First-principles data

Within GGA-PBE, V2WTiO8 [Pm] is found to have a cell volume per atom of 10.7 A^3/atom.
K2NaCl3 [P-3m1] (+0.75% isotropic strain within the (0001) plane) was studied in GGA-PBE, where its computed minimum direct band gap equals 4.949 eV.
GeS [Cmcm] (using the SnS cell parameters) was studied in rev-vdW-DF2, where its average nearest-neighbour interatomic distance equals 2.352 angstrom and its mean bond length between the Ge site and its 5 nearest neighbours equals 2.786 angstrom.
Within HSE, a 2D slab of WMoSe4 (in-plane uniaxial ε = +3.6%, ⊥ shortest lattice translation, other dimensions kept constant) is found to have an ionization energy of 5.68 eV.
Within GGA-PBEsol, GeSc2SeTe3 [Imm2] (remark: doubtful: it includes the strain energy of another functional's geometry) is found to have an E_f of -0.88 eV/atom.
CrMnSi2 [Pmn21] was studied in r²SCAN, where its DOS within ~0.2 eV of EF equals 0.520 states/eV per atom, its spin polarization P close to the Fermi level equals -48.02 % and its largest atomic spin magnetic moment equals 1.940 μ_B.
Li2NiCr3O8 [R-3m] was studied in PBE+U, where its E_f equals -2.03 eV/atom.
Within LDA, BiGaN2 [P3m1] is found to have a cell volume per atom of 15.3 A^3/atom.
Within r²SCAN, NaSrIn3P4 [P-43m] (+3% isotropic strain within the (001) plane) is found to have a cell volume per atom of 28.5 A^3/atom.
Within HSE06@PBE, 3R-MoSe2 [R3m] (-2% biaxial strain in the (0001) plane) is found to have a computed minimum direct band gap of 2.200 eV. In the lab, unstrained MoSe2 (P63/mmc) shows a smallest direct gap of 1.54 eV (spectroscopic ellipsometry).
In2BSb2As [Imm2] was studied in PET-MAD-S 1.6 (machine-learned potential), where its lowest Γ-point phonon frequency excluding acoustic modes (imaginary reported as negative) equals 46.85 1/cm.
Within PET-OMat-S (machine-learned potential), CoNiGe2 [Pmn2_1] is found to have a cell volume per atom of 13.4 A^3/atom.
Bi2RuFeO6 [R3] was studied in SevenNet-l3i5 (machine-learned potential), where its cell volume per atom equals 12.8 A^3/atom.
FeSbO4 [Cmmm] was studied in LDA+U, where its largest atomic spin magnetic moment equals 3.867 μ_B.
Within vdW-DF-C09, SnMoS4 [P-6m2] is found to have a lowest Γ-point phonon frequency excluding acoustic modes (imaginary reported as negative) of 42.36 1/cm.
Ga2Al2AsP3 [Fmm2] (+1% [010] uniaxial strain) was studied in PBE+D4, where its harmonic average of the effective mass of holes over crystal directions equals 0.254 m₀, its E(ε) − E(0) equals 0.770 meV/atom and its uniaxial stress σ (positive in tension) equals 1.238 GPa.
Within BLYP, GaAlO3 [R32] (R32 chemical order, 88% hetero-pairs) (remark: doubtful: it includes the strain energy of another functional's geometry) is found to have an E_f of -2.44 eV/atom.
SnGe [Imm2] (+2% uniaxial strain along [010]) was studied in GGA-PBEsol, where its cell volume per atom equals 28.8 A^3/atom.
Within GLLB-SC, SnF2 [P4_12_12] (initialized in the P212121 phase) is found to have a computed minimum direct band gap of 5.941 eV.
A 2D slab of HfSnS4 was studied in HSE, where its computed minimum direct band gap equals 1.946 eV.
Within GGA-PBEsol, Au2AgIn [Amm2] is found to have a cell volume per atom of 17.7 A^3/atom.
Within GGA-PBE, paraelectric LiNbO3 [R-3c] (+3% biaxial strain in the (0001) plane) is found to have an E(ε) − E(0) of 14.28 meV/atom and an avg. in-plane stress (+ = tension) of 6.945 GPa.
YScAl2N4 [R-3m] was studied in WC, where its me* equals 0.33 m₀.
Within GGA-PBEsol, NaAuCl2 [Amm2] (at a pressure of 1 GPa) (remark: doubtful) is found to have a cell parameter a of 3.876 angstrom, a unit-cell edge length c of 11.90 angstrom and a d_max from Na to its first coordination shell of 3.060 angstrom.